[DD-RSH-CAM with spin-orbit coupling] monoclinic Sc2OSe2 (space group #12): theoretical E_g = 2.29 eV
[r2SCAN] monoclinic ScOF (space group P21/c): theoretical E_g = 5.04 eV
[r2SCAN] CdGa2O4 (space group Pnma): theoretical E_g = 2.20 eV [measured: CdGa2O4 (Fd-3m): band gap 3.5 eV (powder, diffuse reflectance)]
[r2SCAN] 6R-CaSi2 (space group R-3m): theoretical E_g = 0.00 eV [measured: band gap 0 eV (6-layer polytype, metallic, no gap)]
[an optimally tuned hybrid with spin-orbit coupling] orthorhombic La2ZnO4 (space group #62): theoretical E_g = 5.07 eV
[HSE06] monoclinic Zn3TeSe2 (space group #9): theoretical E_g = 2.21 eV
[DD-RSH-CAM with spin-orbit coupling] monoclinic La2Si2O7 (space group #14): theoretical E_g = 8.18 eV
[HSE06] ZnBe2Se3 (space group Cc): theoretical E_g = 3.53 eV
[r2SCAN] B20 CoSi (space group P213): theoretical E_g = 0.00 eV
[evGW0] cubic Ca6TiO8 (space group #225): theoretical E_g = 6.59 eV
[HSE06] tetragonal Ca4As2S (space group #122): theoretical E_g = 2.39 eV
[r2SCAN] cubic Ga8BiAs7 (space group #216): theoretical E_g = 0.22 eV
[an optimally tuned hybrid] calcite-type AlBO3: theoretical E_g = 9.75 eV
[HSE06] trigonal SrCa2O3 (space group #164): theoretical E_g = 5.00 eV
[GW (G0W0@r2SCAN)] triclinic LiGeS2 (space group #2), start: r²SCAN: theoretical E_g = 3.63 eV
[HSE06] orthorhombic LaYO3 (space group #73): theoretical E_g = 5.23 eV
[an optimally tuned hybrid with spin-orbit coupling] tetragonal Ba8Zr3Sb4O24 (space group #139): theoretical E_g = 5.80 eV
[r2SCAN+rVV10] cubic Ga4BiAs3 (space group #215): theoretical E_g = 0.00 eV
[HSE06] trigonal CaMg5Bi4 (space group #164) (remark: without spin-orbit coupling): theoretical E_g = 0.52 eV
[G0W0 with spin-orbit coupling] orthorhombic NaCdAlF6 (space group #62): theoretical E_g = 9.26 eV
[r2SCAN] cubic Zr3Al (space group #221): theoretical E_g = 0.00 eV [measured: band gap 0 eV (a metal, no gap)]
[DD-r2SCANH with spin-orbit coupling] tetragonal Cu2AlBSe4 (space group #82): theoretical E_g = 2.69 eV
[DD-r2SCANH with spin-orbit coupling] rhombohedral Sr3(AsO4)2 (space group #166): theoretical E_g = 7.99 eV
[r2SCAN] Ni6GeSi (space group P4/mmm): theoretical E_g = 0.00 eV